Calculated properties

MgO in Fm-3m was studied in AM05, where its V/N equals 9.6 Å³ per atom. As measured, MgO (Fm-3m) has a volume of 9.34 Å³/atom (diffraction).
Within r2SCAN+rVV10, Cr<sub>3</sub>AlZn<sub>2</sub>S<sub>8</sub> in R-3m, rhombohedral (remark: doubtful: it includes the strain energy of another functional's geometry) is found to have an E<sub>f</sub> of -1.18 eV per atom.
Within PBEsol, the (10-10) surface of NiAs-type NiTe in P63/mmc (3.4 Å film) is found to have a mean nearest-neighbour distance of 2.550 Å, a vertical distance between the film's topmost and bottommost nuclei of 1.902 Å and a separation of the closest pair of atoms of 2.550 Å.
HfTi<sub>2</sub>CN<sub>2</sub> (010) in Imm2, orthorhombic (8.7 Å film) was studied in r²SCAN, where its near-Fermi-level density of states (DOS, window half-width ≈ 0.2 eV) equals 0.298 states/eV per atom.
Within PBEsol, Co<sub>7</sub>Hf<sub>4</sub>Ge<sub>6</sub> in Im-3m, cubic is found to have a length of lattice vector a of 7.759 Å.
ordered CsGaBr<sub>1.5</sub>Cl<sub>1.5</sub> (110) in Fmm2, orthorhombic (15.0 Å film) was studied in LDA, where its computed band gap E<sub>g</sub> equals 0.94 eV.
TaHfCo3Ga in P-6m2 was studied in MACE-MPA-0 (machine-learned potential), where its E<sub>f</sub> equals -0.35 eV per atom.
The point defect P<sub>C</sub> in aluminum monoxycarbide in P-6m2, hexagonal (1 in 8) was studied in PBEsol (remark: doubtful: the cell isn't fully relaxed), where its total magnetic moment per cell equals 0.710 μ_B and its maximum spin magnetic moment on a single atom equals 0.046 μ_B.